* alpha-MoSi2: MS2 formation energy -0.37 eV/atom; vs observed: formation enthalpy -131 kJ/mol, or -0.454 eV/atom (298 K, thermochemical tables)
* B32 LiIn: optB86b-vdW bulk modulus 35 GPa; vs observed: bulk modulus 39 GPa (NaTl type)
* Ti3GeC2 [#194]: vdW-DF2 isotropic shear modulus 106 GPa, isotropic Young's modulus 258 GPa, isotropic Poisson's ratio 0.212, elastic constant C11 304 GPa, elastic constant C12 80.3 GPa, elastic constant C13 74.2 GPa; vs observed: shear modulus 142 GPa (300 K, ultrasonic pulse echo), Young's modulus 340 GPa (300 K, ultrasonic pulse echo), Poisson's ratio 0.19
* TiP-type MoC: revTPSS elastic constant C33 483 GPa, elastic constant C44 189 GPa, elastic constant C66 172 GPa
* beryl (Be3Al2Si6O18): DFT-r2SCAN lattice constant a 9.215 Å, lattice constant c 9.212 Å; vs observed: a = 9.21, c = 9.2 Å (beryl)
* rock-salt EuTe: revPBE volume 36.4 Å³/atom; vs observed: volume 35.68 Å³/atom (diffraction)
* AlB2-type HfB2 [#191]: optB86b-vdW isotropic shear modulus 243 GPa, isotropic Young's modulus 555 GPa, isotropic Poisson's ratio 0.141, elastic constant C11 600 GPa, elastic constant C12 70.1 GPa, elastic constant C13 132 GPa; vs observed: shear modulus 223 GPa (ceramic), Young's modulus 500 GPa (polycrystal), Poisson's ratio 0.12 (polycrystal)
* Na3MoO4Cl [P4/nmm]: r2SCANh lattice constant a 7.440 Å, lattice constant c 5.298 Å; vs observed: a = 7.494, c = 5.341 Å (296 K, diffraction)
* α-As2Te3: r2SCAN+D3 theoretical least direct gap 0.64 eV; vs observed: band gap 1.0 eV (298 K)
* cubic CaZrO3: DFT-r2SCAN formation energy -3.40 eV/atom; vs observed: CaZrO3 (Pnma): formation enthalpy -1776 kJ/mol (powder, 298.15 K, hydrofluoric acid solution calorimetry)
* chalcopyrite ZnGeAs2: DFT-HSE06 Debye temperature 335 K; vs observed: Debye temperature 263 K (from elastic constants)
* alpha-ThC2 [#15]: RPBE lattice constant a 6.759 Å, lattice constant b 4.284 Å, lattice constant c 6.784 Å, cell angle β 103.44 degrees; vs observed: a = 6.691, b = 4.231, c = 6.744 Å (monoclinic C2/c, powder, on the paper's own axes)